{"formula": "SnTiPb2O6", "sg": "No. 123", "xc": "MACE-MPA-0 (machine-learned potential)", "remark": "without LO-TO splitting", "highest optical phonon frequency at Γ [1/cm]": 704}
{"formula": "TlAlO2", "sg": "Fd-3m", "xc": "RPBE", "V/N [Å^3/atom]": 17, "measured": "TlAlO2 (R-3m): volume = 14.90 Å³/atom (diffraction)"}
{"formula": "ordered Al0.75Ga0.25Sb0.5As0.5", "sg": "No. 35", "case": "+1.2% biaxial strain in the (001) plane", "xc": "DFT-PBEsol", "remark": "doubtful", "CBM effective mass [mₑ]": 0.12}
{"formula": "cubic TiBaO3", "case": "-0.75% biaxial strain in the (001) plane", "xc": "optB86b-vdW", "hole effective mass (harmonic mean over directions) [mₑ]": 1.115}
{"formula": "ZrNbN2", "sg": "No. 187", "xc": "DFT-PBEsol", "c-axis resistivity scaling figure of merit (ρ_0λ) [10⁻¹⁶ Ω m²]": 8.097}
{"formula": "AlLaO3", "sg": "No. 140", "case": "-1% uniaxial strain along [001]", "xc": "DFT-PBE", "V/N [Å^3/atom]": 11, "measured": "unstrained AlLaO3 (Pm-3m): volume = 11.08 Å³/atom (diffraction)"}
{"formula": "Ga2FeMnF10", "sg": "No. 12", "case": "+3% biaxial strain in the (001) plane, other dimensions held", "xc": "DFT-PBE", "net magnetic moment μ [μ_B/atom]": 0.6}
{"formula": "Bi2Mg2O7", "sg": "No. 12", "xc": "SevenNet-0 (machine-learned potential)", "E_f [eV per atom]": -1.4}
{"formula": "Ti2PbBaO6", "sg": "No. 107", "xc": "DFT-PBEsol", "V/N [Å^3/atom]": 13}
{"formula": "AlCu2Ru", "sg": "No. 166", "xc": "PW91", "D(E) averaged from about 0.2 eV below to about 0.2 eV above E_F [states/eV per atom]": 0.608}
{"formula": "Na", "sg": "No. 229", "xc": "DFT-PBEsol", "stiffness matrix element C44 [GPa]": 6.47, "polycrystalline Poisson's ratio ν (Hill average)": 0.342, "measured": "C44 = 4.2 GPa (300 K), Poisson's ratio = 0.361 (Voigt-Reuss-Hill average of measured elastic constants)"}
{"formula": "BiCoAg2", "sg": "No. 225", "case": "on the lattice of Ag2CoSn", "xc": "DFT-PBEsol", "net magnetic moment μ [μ_B/atom]": 0.3}
{"formula": "Sc3InO4Se2", "sg": "Amm2", "xc": "DFT (LDA)", "D(E) averaged from about 0.2 eV below to about 0.2 eV above E_F [states/eV per atom]": 0.082}
{"formula": "PtAl4", "sg": "Ccce", "xc": "DFT-PBEsol", "V/N [Å^3/atom]": 17}
{"formula": "TaNbO5", "sg": "Pmm2", "xc": "PET-MAD-S 1.6+D3(BJ) (machine-learned potential)", "V/N [Å^3/atom]": 14}
{"formula": "Sn2AgAs2", "sg": "No. 166", "xc": "DFT-PBEsol", "frequency of the lowest Γ-point optical mode (negative values denote imaginary frequencies) [1/cm]": 60.23}
{"formula": "Pt2MoAl", "sg": "No. 25", "xc": "MACE-MPA-0 (machine-learned potential)", "remark": "without LO-TO splitting", "highest optical phonon frequency at Γ [1/cm]": 241}
{"formula": "ordered W0.5Mo0.5SeTe", "sg": "No. 187", "case": "-1.5% biaxial strain in the (0001) plane", "xc": "PBE+D3(BJ)", "energy difference ΔE with respect to the unstrained lattice [meV/atom]": 6.319, "mean biaxial stress (tension positive) [GPa]": -3.084}
{"formula": "NiFeN", "sg": "No. 123", "case": "+1.5% biaxial strain in the (001) plane", "xc": "DFT-PBEsol", "D(E) averaged from about 0.2 eV below to about 0.2 eV above E_F [states/eV per atom]": 0.736, "mean Fermi velocity ⟨v_F⟩ [10⁵ m/s]": 2.705, "spin polarization P close to the Fermi level [%]": -9.93, "highest spin moment of any atom [μB]": 2.183, "energy difference ΔE with respect to the unstrained lattice [meV/atom]": 6.241, "mean biaxial stress (tension positive) [GPa]": 6.918}
{"formula": "Al2AsSb", "sg": "P-4m2", "case": "-2% uniaxial strain along [100]", "xc": "rVV10", "theoretical E_gap [eV]": 0.6}
{"formula": "Cr2Cu3LiF12", "sg": "No. 65", "xc": "PBE+U", "V/N [Å^3/atom]": 12}
{"formula": "CuPb2S3", "sg": "No. 174", "xc": "DFT-PBE", "V/N [Å^3/atom]": 30}
{"formula": "Mg2Zn2STe3", "sg": "Pm", "case": "+0.8% biaxial strain in the (001) plane", "xc": "PBE+D3(BJ)", "theoretical E_gap [eV]": 0.6}
{"formula": "Al3P2As", "sg": "P3m1", "xc": "revPBE+D3(BJ)", "CBM effective mass [mₑ]": 0.32}
{"formula": "HfAl6SrO12", "sg": "No. 5", "case": "-0.75% biaxial strain in the (001) plane", "xc": "DFT-PBE", "V/N [Å^3/atom]": 13}
{"formula": "ordered Sn0.125Si0.875", "sg": "No. 215", "xc": "MACE-MPA-0 (machine-learned potential)", "frequency of the lowest Γ-point optical mode (negative values denote imaginary frequencies) [1/cm]": 105.3}
{"formula": "NbSe2", "case": "sheet, on the lattice of NbS2", "xc": "DFT-PBE", "work function Φ [eV]": 5.4}
{"formula": "Hf3O", "sg": "No. 149", "case": "on the lattice of Ti3O", "xc": "DFT-PBE", "D(E) averaged from about 0.4 eV below to about 0.4 eV above E_F [states/eV per atom]": 0.382}
{"formula": "beta-SiC", "case": "+3% biaxial strain in the (111) plane, other dimensions held", "xc": "PBE0@PBE", "theoretical E_gap [eV]": 2.8, "measured": "unstrained SiC (cubic, F-43m): band gap = 2.39 eV (300 K)"}
{"formula": "Hf2LaKO6", "sg": "No. 123", "xc": "DFT-PBE", "stiffness matrix element C33 [GPa]": 351.6, "stiffness matrix element C44 [GPa]": 73.67, "polycrystalline Poisson's ratio ν (Hill average)": 0.266, "longitudinal acoustic velocity (polycrystalline average) [km/s]": 6.247, "polycrystalline shear wave velocity [km/s]": 3.529, "elastic Debye temperature θ_D [K]": 482.6}
{"formula": "ordered Mg0.5Zn0.5GeO3", "sg": "No. 146", "xc": "HSE06@PBE", "theoretical E_gap [eV]": 4.5}
{"formula": "SiO2", "sg": "No. 139", "case": "-3% uniaxial strain along [100]", "xc": "Vashishta (force field)", "V/N [Å^3/atom]": 17, "measured": "unstrained SiO2 (P3221): volume = 12.55 Å³/atom (diffraction)"}